Computed values

[PBE0@PBE] orthorhombic HgZn₃S₂Se₂ [Amm2, #38], (010)-plane biaxial strain: +1%: computed lowest direct band-gap energy E_dir = 2.470 eV
[DFT-r2SCAN] cubic RuCo [Pm3̄m, #221]: D(E) averaged from about 0.2 eV below to about 0.2 eV above EF = 0.700 states/eV per atom, average electron speed at the Fermi level = 4.770 10⁵ m/s, spin polarization ratio near the Fermi energy = -38.95 %, maximum local spin moment = 2.308 μB
[GW (G0W0@LDA)] hexagonal AlBN₂ [P6̄m2, #187], under 2 GPa pressure: computed lowest direct band-gap energy E_dir = 3.542 eV
[DFT-PBEsol] Na4SSe [P4/mmm], -2% biaxial strain in the (001) plane: cell length a = 4.591 angstrom, cell length c = 6.724 angstrom, density = 2.379 g/cm3, mean nearest-neighbour (NN) spacing = 2.825 angstrom, d_min(Na–first shell) = 2.815 angstrom, longest Na–X distance (X = first-shell neighbor) = 3.463 angstrom
[DFT-r2SCAN] orthorhombic BeGeCTe [I2₁2₁2₁, #24], -1.6% [100] uniaxial strain: cell length a = 4.876 angstrom, cell length b = 5.049 angstrom, cell length c = 10.90 angstrom, density = 5.476 g/cm3, mean nearest-neighbour (NN) spacing = 2.087 angstrom, d_min(Te–first shell) = 2.541 angstrom
[DFT (LDA)] trigonal Sn₂GeSe₆ [P3̄1m, #162] (remark: doubtful: the gap is so narrow that the bands may be inverted): me* = 0.29 m_e
[MACE-MPA-0 (machine-learned potential)] cubic TiMoSi [F4̄3m, #216]: elastic tensor component C11 = 140.3 GPa, elastic tensor component C12 = 126.9 GPa, elastic tensor component C44 = -33.94 GPa
[DFT-PBEsol] monoclinic Ga₂B₂AsSb₃ [Pm, #6]: heat of formation = 0.33 eV atom⁻¹
[HSE06@PBE] orthorhombic tantalum(V) oxide [Pmmn, #59], -1.5% [010] uniaxial strain: computed band gap Eg = 4.13 eV [lab value: unstrained Ta2O5 (phase not stated): band gap 4.0 eV]
[SevenNet-l3i5 (machine-learned potential)] monoclinic AlB₅P₆ [Cm, #8]: volume = 12.7 Å³/atom
[DFT-PBE] tetragonal In₂CO [P4/mmm, #123], (001)-plane biaxial strain: -2%: relative change in the (001) interplanar spacing = 1.583 %
[DFT-PBE] trigonal elemental selenium [P3₁21, #152] (remark: doubtful: it relaxed to a cell whose proportions differ from the given one's by over 8%): lowest optical phonon frequency at Γ (imaginary shown as negative) = 87.68 cm^-1
[DFT-r2SCAN] Pb3Si5 [C222], on the lattice of Pb3Ge5: mean nearest-neighbour (NN) spacing = 2.692 angstrom, avg. 1NN shell distance (Si site) = 2.502 angstrom
[SCAN] cubic Li₂AuTl [F4̄3m, #216]: D(E) averaged from about 0.2 eV below to about 0.2 eV above EF = 0.286 states/eV per atom, average electron speed at the Fermi level = 10.87 10⁵ m/s
[DFT-PBE] Bi2SSe2, sheet: electron affinity (EA) = 5.09 eV
[PET-MAD-S 1.6 (machine-learned potential)] trigonal TaSi₃C₄ [P3m1, #156]: heat of formation = -0.17 eV atom⁻¹
[PET-OMat-S (machine-learned potential)] In6Se7 [P21/m] (remark: without LO-TO splitting): highest phonon wavenumber at q = 0 (without LO–TO splitting) = 203 cm^-1
[DFT-PBEsol] orthorhombic TaNbAsP [Imm2, #44], (100) plane strained biaxially by +1%, remaining dimensions unchanged: E_strained − E_unstrained = 4.354 meV atom⁻¹, average in-plane normal stress (+ tensile, − compressive) = 4.142 GPa
[revPBE+D3(BJ)] wurtzite aluminium nitride: harmonic average of the effective mass of holes over crystal directions = 0.636 m_e
[vdW-DF-C09] trigonal Ni₂Al [P3̄m1, #164], (112̄0)-plane biaxial strain: +2%: computed band gap Eg = 0.00 eV
[DFT-PBEsol] rhombohedral ordered AlP₀.₅As₀.₅ [R3m, #160]: elastic tensor component C13 = 42.18 GPa, elastic tensor component C33 = 153.4 GPa, elastic tensor component C44 = 37.41 GPa, VRH Poisson's ratio = 0.273, Vickers hardness (empirical model) = 6.415 GPa, longitudinal wave speed cL in a polycrystal = 6.659 km s⁻¹
[DFT-PBEsol] GeZrSi2O8 [Amm2], at 1.5 GPa: volume = 9.8 Å³/atom
[DFT-PBEsol] monoclinic Y₂HfSiO₇ [Cm, #8]: computed lowest direct band-gap energy E_dir = 4.755 eV
[DFT-PBE] C14 Laves phase TiFe₂: D(E) averaged from about 0.4 eV below to about 0.4 eV above EF = 1.121 states/eV per atom, spin polarization ratio near the Fermi energy = -7.30 %, maximum local spin moment = 1.718 μB [lab value: ordered moment 1.4 μB (for Fe, the largest, on the 6h site, at 4 K)]
[DFT-PBEsol] orthorhombic Zr₃Ag₃Hg₂ [Pmm2, #25]: volume = 19.5 Å³/atom
[DFT-PBE] orthorhombic CaNi₇Cd₂In₄ [Ibam, #72]: magnetic moment per atom = 0.00 μ_B/atom
[DFT-PBE] trigonal La₃FeAl₂O₉ [P3̄m1, #164], +1.8% shear deformation between [11̄00] and [112̄0]: maximum local spin moment = 3.955 μB, E_strained − E_unstrained = 1.288 meV atom⁻¹, σ_shear = 1.997 GPa
[SCAN] Sn2SO5 [C2/m]: me* = 0.63 m_e
[DFT-PBE] tetragonal SnCdSe₂ [P4/mmm, #123], using the SnGeSe₂ cell parameters: computed band gap Eg = 0.00 eV
[MACE-MPA-0 (machine-learned potential)] rhombohedral KAsSiO [R3m, #160] (remark: doubtful: it relaxed to a cell whose proportions differ from the given one's by over 8%; without LO-TO splitting): highest phonon wavenumber at q = 0 (without LO–TO splitting) = 1082 cm^-1
[Stillinger-Weber (force field)] trigonal Zn₅HgS₆ [P3m1, #156]: shear modulus (VRH average) = 22.76 GPa, Young's modulus E in the Hill approximation = 62.22 GPa, elastic tensor component C11 = 106.3 GPa, elastic tensor component C12 = 59.33 GPa, elastic tensor component C13 = 62.95 GPa, elastic tensor component C33 = 120.4 GPa
[DFT-PBEsol] hexagonal niobium monophosphide [P6̄m2, #187], under 2.5 GPa pressure: D(E) averaged from about 0.2 eV below to about 0.2 eV above EF = 0.244 states/eV per atom, average electron speed at the Fermi level = 3.266 10⁵ m/s